{"formula": "Ga2TeSe", "sg": "R3m", "case": "sheet, 1 layer", "xc": "r2SCAN+D3(BJ)", "remark": "doubtful", "ionization energy [eV]": 5.72}
{"formula": "PtPdTe4 (010)", "sg": "P2_1/c", "case": "6.8 Å thick", "xc": "PBEsol", "ionization energy [eV]": 4.89}
{"formula": "rhombohedral antimony selenide", "sg": "R-3m", "case": "freestanding sheet, 1 layer thick", "lab value": "Sb2Se3 (orthorhombic, Pbnm setting, Pnma): ionisation energy 5.13 eV ((100) face, XPS valence band edge and secondary electron cut-off)", "xc": "r2SCAN+D3(BJ)", "ionization energy [eV]": 5.57}
{"formula": "ordered Ge0.5Si0.5C (110)", "sg": "I-42d", "case": "11.1 Å thick hydrogen-passivated film", "xc": "PBEsol", "ionization energy [eV]": 4.78}